We ran rigid-ion Morse (force field) on MgSiO3 (C2/m) and found that its compression modulus is 145 GPa. As measured, MgSiO3 (enstatite, orthorhombic pyroxene) has a bulk modulus of 107.8 GPa (298 K, adiabatic, isotropic average). When the (010) surface of TiTaW2 (Cmm2) (9.2 Å film) is calculated with PET-OMAD-S (machine-learned potential), the surface formation energy is 2.7 J/m^2. We ran DFT-PBEsol on TiWGe (P-62m) and found that its D(E) averaged from about 0.2 eV below to about 0.2 eV above E<sub>F</sub> is 0.884 states/eV per atom, its polycrystalline shear modulus in the Voigt-Reuss-Hill approximation is 73.89 GPa, its VRH Young's modulus is 197.7 GPa, its elastic stiffness coefficient c<sub>11</sub> is 312.6 GPa, its elastic stiffness coefficient c<sub>12</sub> is 186.1 GPa and its elastic stiffness coefficient c<sub>13</sub> is 145.5 GPa. When a neutral molybdenum vacancy (site 2 of 2) in titanium molybdenum sulfide TiMo<sub>3</sub>S<sub>8</sub> (P-6m2) (36-atom cell, from the pure elements) is calculated with PET-OMAD-S (machine-learned potential) (remark: doubtful: it includes the strain energy of another functional's geometry), the defect formation enthalpy ΔH<sub>f</sub> is 6.5 eV. When the (001) face of calcium magnesium oxide CaMgO<sub>4</sub> (P2<sub>1</sub>/c) (5.2 Å film) is calculated with DFT-PBEsol, the average nearest-neighbor distance ⟨d<sub>NN</sub>⟩ is 1.722 Å, the height difference between the highest and lowest nuclei in the film is 3.457 Å and the shortest interatomic contact is 1.498 Å. When the (100) face of zinc tin oxide ZnSnO<sub>3</sub> (C2/m) (19.0 Å film) is calculated with PBE+D3(BJ), the electron affinity χ is 5.5 eV. When intermetallic FeCoNi (I4mm) is calculated with DFT-PBE (remark: without LO-TO splitting), the highest phonon wavenumber at q = 0 (without LO–TO splitting) is 257 cm⁻¹. We ran DFT-PBEsol on the cadmium tin mercury telluride CdSnHg<sub>2</sub>Te<sub>4</sub> (P4/mmm) and found that its cell parameter a is 4.303 Å, its unit-cell parameter c is 12.09 Å, its theoretical density is 8.479 g/cm³, its average nearest-neighbor distance ⟨d<sub>NN</sub>⟩ is 3.000 Å and its mean bond length at the Te site for 6-fold coordination is 3.036 Å. We ran DFT-PBEsol on Ga<sub>3</sub>PAs<sub>2</sub>(100) (Imm2) (3.9 Å film) and found that its electron affinity χ is 3.7 eV. We ran GFN1-xTB (tight binding) on MoWS<sub>3</sub>Se (P3m1) (remark: doubtful: it relaxed to a cell whose proportions differ from the given one's by over 8%) and found that its calculated largest E<sub>g</sub> near the Fermi energy is 0.651 eV and its calculated gap between the highest occupied and lowest unoccupied levels is 0.651 eV. We ran DFT-r2SCAN on Ga<sub>3</sub>AlP<sub>2</sub>As<sub>2</sub> (Pm) (remark: doubtful: it includes the strain energy of another functional's geometry) and found that its formation enthalpy is -0.5 eV/atom. When Ga<sub>6</sub>TeS<sub>2</sub>Se<sub>3</sub> (P321) is calculated with revPBE+D3(BJ) (remark: doubtful: it includes the strain energy of another functional's geometry), the mixing energy relative to Ga<sub>2</sub>TeSe and Ga<sub>2</sub>SSe in the P-6m2 structure is -5.724 meV per atom. When clinoenstatite-type MgGeO<sub>3</sub>(001) (5.1 Å film) is calculated with DFT-PBEsol, the calculated smallest valence-to-conduction band gap at the same k-point is 2.917 eV. In experiments on bulk MgGeO3 (Pbca), the optical gap is 5.68 eV (polycrystal, 295 K, diffuse reflectance). When VS2 (P42/mnm) is calculated with DFT-PBEsol, the D(E) averaged from about 0.2 eV below to about 0.2 eV above E<sub>F</sub> is 0.771 states/eV per atom. We ran DFT-PBE on Mo(110) (Im-3m) (13.4 Å film) and found that its surface formation energy is 2.9 J/m^2. When Mo (bcc, Im-3m) is measured, the mean surface energy is 2.2 J/m². When Ga<sub>2</sub>Al<sub>3</sub>As<sub>2</sub>SbP<sub>2</sub> (Cm) is calculated with PET-OMAD-S (machine-learned potential), the compression modulus is 67 GPa.